Ba$_{2}$TiPbO$_{6}$ (space group P4/mmm, No. 123) by revPBE → computed smallest direct gap 0.500 eV
MgZnSe2 (space group R-3m) by PBE → lattice constant a 3.850 Å, lattice constant c 18.84 Å, density 5.100 g/cm³, mean distance to the nearest neighbour 2.707 Å, shortest distance from Mg to its first shell of neighbours 2.751 Å, longest distance from Mg to its first shell of neighbours 2.751 Å
PbHgTe$_{2}$ (space group R$\bar{3}$m, No. 166) by vdW-DF-cx (remark: without LO-TO splitting) → highest zone-center phonon 113 cm-1
Mg6CdZnSe8 (space group C2/m) by MACE-MPA-0 (machine-learned potential) → lowest optical phonon at the zone centre (negative if imaginary) 49.79 cm⁻¹
rutile GeO$_{2}$, 9 GPa by LDA → mean electronic relative permittivity 4.261, long-wavelength refractive index (mean over directions) 2.064, birefringence (extraordinary less ordinary index) 0.079 [expt.: GeO2 (P42/mnm) at ambient pressure: electronic permittivity 4.1 (in the basal plane); GeO2 (hexagonal, P3121) at ambient pressure: size of the birefringence 0.04; GeO2 (tetragonal, rutile, P42/mnm) at ambient pressure: refractive index 2.05]
Cs$_{2}$InScBr$_{6}$ (space group Fm$\bar{3}$m, No. 225) by PBEsol → computed band gap 2.1 eV
cubic perovskite RbZnF$_{3}$, (111) in-plane biaxial strain of +1.5%, no out-of-plane cell relaxation by PBE → lowest optical phonon at the zone centre (negative if imaginary) 102.7 cm⁻¹, mean electronic relative permittivity 2.494, long-wavelength refractive index (mean over directions) 1.579, birefringence (extraordinary less ordinary index) -0.002 [expt.: unstrained RbZnF3 (Pm-3m): refractive index 1.508 (powder, at 589 nm, grain immersion)]
Au$_{2}$SbAsO$_{8}$ (space group C2, No. 5) by MACE-MPA-0 (machine-learned potential) → volume 18 Å³/atom